Calculated properties

| Formula | Space group | Case | expt. | Functional | Remark | Result |
|---|---|---|---|---|---|---|
| Li3MoO3Cl3 | R3 | - | - | WC | doubtful | reciprocal of the direction-averaged inverse hole effective mass 0.993 m_e |
| Ta5CoSi2 | P-4m2 | with the lattice vectors of V5CoSi2 | - | DFT (r2SCAN) | - | DOS near EF (about ±0.2 eV) 0.454 states/eV per atom; G_Hill 197.7 GPa; Young's modulus (Voigt–Reuss–Hill average) 525.5 GPa; elastic stiffness coefficient c11 895.3 GPa; elastic stiffness coefficient c12 334.7 GPa; elastic stiffness coefficient c13 310.7 GPa |
| Ba2MgAgAl4 | C2/m | [010] axis strained uniaxially by -0.8% | - | DFT-PBEsol | - | V/N 27 Å^3/atom |
| In5P2As3 | I-4m2 | +0.8% (110) biaxial strain | In5P2As3 (alloy, F-43m): band gap = 0.79 eV (film, 77 K, photoluminescence) | revPBE0 | doubtful: the k-mesh, or the interpolation on it, may be too coarse | calculated band gap 1.2 eV |